MACE-MPA-0 (machine-learned potential) predicts that AlInGaSb3 (Pmn21) (2 + 2 superlattice) has an elastic Debye temperature of 220.0 K. SCAN gives CsInCl3 (Fm-3m) a mean electron mass of 0.34 m_e. MACE-MPA-0 (machine-learned potential) gives Fe2TeSeS2 (No. 6) (1 + 1 superlattice) a shear modulus (Hill average) of 63.82 GPa, a Young's modulus (Hill average) of 156.7 GPa, a highest zone-centre vibration of the computed cell of 313.4 cm⁻¹, a Poisson's ratio (Hill average) of 0.228, a longitudinal speed of sound in a polycrystal of 5.225 km/s and a transverse speed of sound in a polycrystal of 3.103 km/s. rev-vdW-DF2 predicts that MoTaS4 (molybdenum tantalum sulfide) (No. 187) has a density of states within about 0.4 eV of the Fermi level of 0.328 states/eV per atom. rev-vdW-DF2 predicts that a sheet of GeSb2Te4 (two layers, parallel, Te over a deeper Te) (remark: doubtful) has a work function of 4.41 eV. revTPSS gives FeCoPdNi (Pmmm) (remark: doubtful: it includes the strain energy of another functional's geometry) an energy of formation of -0.03 eV/atom. r2SCAN gives TaNbCN (No. 25) (1 + 1 superlattice) a density of states within about 0.4 eV of the Fermi level of 0.483 states/eV per atom. PET-OMat-S (machine-learned potential) gives Sn2Ge2SeSTe2 (P4mm) (2 + 2 superlattice) an energy of formation of -0.25 eV/atom. r2SCAN gives ZrMoGe2Si2 (No. 38) a volume of 15.7 Å³/atom. r2SCAN predicts that intermetallic Cu2AgIn (No. 123) has a density of states within about 0.4 eV of the Fermi level of 0.253 states/eV per atom. PET-OMat-S (machine-learned potential) gives MgZnSe2 (Pca21) (2 + 2 superlattice) an energy of formation of -0.98 eV/atom. PBEsol predicts that Pb4GeCSn2 (P-4m2) (3 + 3 superlattice) has a volume of 31.0 Å³/atom. optB86b-vdW gives HfTiGe2 (Amm2) a density of states within about 0.4 eV of the Fermi level of 0.528 states/eV per atom. PBE gives intermetallic AgPt (No. 156) (2 + 2 superlattice) a density of states within about 0.4 eV of the Fermi level of 0.719 states/eV per atom. r2SCAN+rVV10 predicts that a 2D slab of GeBi2SeTe3 (remark: doubtful: it includes the strain energy of another functional's geometry) has an energy of formation of -0.13 eV/atom. rev-vdW-DF2 gives a 2D slab of GeSb2S4 (two layers, parallel, S over S) a binding energy of the two layers of 0.200 J/m². PET-OMat-S (machine-learned potential) gives Ti4P2IBr (No. 187) (1 + 1 superlattice) a bulk modulus of 85 GPa. r2SCAN gives a 2D slab of Zn2PBr (remark: doubtful) an ionization energy of 4.45 eV. PET-OMat-S (machine-learned potential) gives HfZrTi2Si4 (hafnium zirconium titanium silicide) (No. 2) (2 + 2 superlattice) a shear modulus (Hill average) of 91.09 GPa, a Young's modulus (Hill average) of 226.0 GPa, a Poisson's ratio (Hill average) of 0.240, a longitudinal speed of sound in a polycrystal of 6.614 km/s, a transverse speed of sound in a polycrystal of 3.866 km/s and an elastic Debye temperature of 503.7 K. As measured, YAl2Si2 (P-3m1) has a band gap of 0 eV (CaAl2Si2 type, a metal, no gap). PBE gives YAl2Si2 (yttrium aluminum silicide) (No. 164) a calculated band gap of 0.00 eV. MACE-MPA-0 (machine-learned potential) predicts that MgCdZn2S4 (P3m1) (1 + 1 superlattice) has an elastic constant C44 of 19.75 GPa, a Poisson's ratio (Hill average) of 0.330, a longitudinal speed of sound in a polycrystal of 4.977 km/s, a transverse speed of sound in a polycrystal of 2.509 km/s and an elastic Debye temperature of 297.1 K. rev-vdW-DF2 gives intermetallic Hf6AlSn (No. 200) a density of states within about 0.4 eV of the Fermi level of 1.058 states/eV per atom. Experiment gives VCo3 (P6/mmm) a volume of 11.21 Å³/atom (diffraction). PBEsol predicts that intermetallic VCo3 (No. 139) has a volume of 10.6 Å³/atom. PBEsol predicts that fluorite-type CoSi2 (Fm-3m) has a density of states within about 0.4 eV of the Fermi level of 0.363 states/eV per atom. PBE+D3(BJ) predicts that a 2D slab of Al2PbGeI2 (two layers, parallel, I over Pb) has a density of states within about 0.2 eV of the Fermi level of 0.344 states/eV per atom and a binding energy of the two layers of 0.270 J/m². MACE-MPA-0 (machine-learned potential) gives niobium monophosphide (NbP) (No. 109) an energy of formation of -0.98 eV/atom. PBE+D3(BJ) predicts that a sheet of MoS2 (two layers, parallel, S over a hollow) (remark: doubtful) has an electron affinity of 4.16 eV. PBEsol+D3 predicts that a 2D slab of SbBiSeTe2 has a calculated band gap of 0.68 eV. r2SCAN+rVV10 gives VGeSe4 (P-3m1) (1 + 1 superlattice) (remark: doubtful: it includes the strain energy of another functional's geometry) an energy of formation of -0.48 eV/atom. HSE06@PBE gives a 2D slab of BiSbTe3 (two layers, turned 180°, Te over Bi) a calculated smallest direct gap of 0.816 eV. PBE+D3 gives a 2D slab of Bi2Te2Se a calculated smallest direct gap of 1.292 eV. PBEsol gives TaSnC2 (P63mc) a density of states within about 0.4 eV of the Fermi level of 0.307 states/eV per atom.